{"formula": "Ca2Ge3F15", "sg": "P1", "case": "gap: G0W0", "xc": "G₀W₀@r²SCAN", "remark": "may be a smaller cell's indirect gap", "computed least direct gap by G0W0, before the exciton [eV]": 9.16}
{"formula": "Br9Cs3MgTi", "sg": "No. 182", "case": "wavelength: 589", "xc": "HSE06 with independent particles, at 589 nm", "refractive index at 589 nm, if that lies below the direct gap, on HSE06's bands": 2.00, "birefringence at 589 nm, if that lies below the direct gap, on HSE06's bands": 0.019}
{"formula": "ThOBr", "sg": "P4/nmm", "xc": "r²SCAN+rVV10", "volume [Å³ per atom]": 21}
{"formula": "CaS3Ta", "sg": "No. 62", "xc": "DFT-r2SCAN", "plasma frequency along a [eV]": 0.63, "plasma frequency along b [eV]": 3.24, "plasma frequency along c [eV]": 0.28}
{"formula": "BeCdGeO4", "sg": "No. 62", "xc": "DFT-HSE06", "computed least direct gap [eV]": 3.77, "density [g/cm³]": 5.83}
{"formula": "BBe4Fe", "sg": "No. 160", "xc": "DFT-r2SCAN", "computed band gap [eV]": 0.0}
{"formula": "Ru4Si3Zn", "sg": "No. 166", "case": "spin-orbit: if heavy", "xc": "DFT-r2SCAN", "phonon-limited resistivity at 300 K along the best direction in r2SCAN, with any correction for spin-orbit coupling [μΩ cm]": 9.42, "ratio of the highest to the lowest resistivity by direction in r2SCAN, with any correction for spin-orbit coupling": 1.83, "phonon-limited resistivity at 77 K by Ziman's formula in r2SCAN, with any correction for spin-orbit coupling [μΩ cm]": 1.60, "rise of the phonon-limited resistivity with temperature at 300 K in r2SCAN, with any correction for spin-orbit coupling [% per K]": 0.374, "Drude lifetime of the electrons at 300 K in r2SCAN, with any correction for spin-orbit coupling [fs]": 14.3, "plasma energy in r2SCAN, with any correction for spin-orbit coupling [eV]": 5.56}
{"formula": "CuPdO2", "sg": "Pmna", "case": "temperature: 300", "xc": "DFT-HSE06", "share of the heat-carrying phonons' scattering that is by four-phonon collisions at 300 K by the Boltzmann equation in HSE06 [%]": 8.0, "free path beyond which half of the heat is carried at 300 K by the Boltzmann equation in HSE06 [nm]": 199.8, "rise in the lattice thermal conductivity in HSE06 at 300 K with one isotope of each element [%]": 7.0}
{"formula": "MgO6Sr2W", "sg": "No. 87", "case": "element: Mg", "xc": "harmonic phonons in HSE06 (as a correction to r²SCAN's)", "lowest optical phonon at Γ (negative if imaginary) by HSE06 [cm⁻¹]": -11, "highest phonon at Γ without the LO shift by HSE06 [cm⁻¹]": 870, "lowest phonon among the waves that double the cell (negative if imaginary) by HSE06 [cm⁻¹]": 21, "top of the phonon spectrum by HSE06 [cm⁻¹]": 870, "experiment": "highest zone-centre phonon = 857 cm⁻¹ (powder, Raman)"}
{"formula": "Ca3Hg3Sb4", "sg": "No. 36", "xc": "DFT-r2SCAN", "free path beyond which half of the heat is carried at 300 K by the Boltzmann equation in r2SCAN [nm]": 13.6, "share of the heat-carrying phonons' scattering that is by four-phonon collisions at 300 K by the Boltzmann equation in r2SCAN [%]": 22.3}
{"formula": "O12W3Y2", "sg": "No. 15", "case": "temperature: 300", "xc": "Boltzmann equation in the hybrid HSE06", "mean width of the phonons, as a share of their frequency, in HSE06 at 300 K [%]": 2.8, "share of the lattice thermal conductivity that is tunnelling between modes at 300 K by the Boltzmann equation in HSE06 [%]": 24.52}
{"formula": "Li3O4V", "sg": "No. 121", "xc": "r²SCAN+U", "volume [Å³ per atom]": 10, "experiment": "Li3O4V (Pmn21): volume = 10.65 Å³/atom (diffraction)"}
{"formula": "Al2La2Se5Te", "sg": "No. 38", "xc": "r²SCAN+D4", "shear modulus [GPa]": 36, "Young's modulus [GPa]": 92}
{"formula": "NiO6Ta2", "sg": "No. 136", "xc": "r²SCAN+U", "shear modulus [GPa]": 95, "Young's modulus [GPa]": 249}
{"formula": "Cu2CdSiTeSe3", "sg": "Cm", "xc": "DFT-r2SCAN", "computed band gap [eV]": 0.7}
{"formula": "B4C3W5", "sg": "No. 187", "xc": "time-dependent LDA", "main peak of electron energy loss by TDDFT [eV]": 27.2}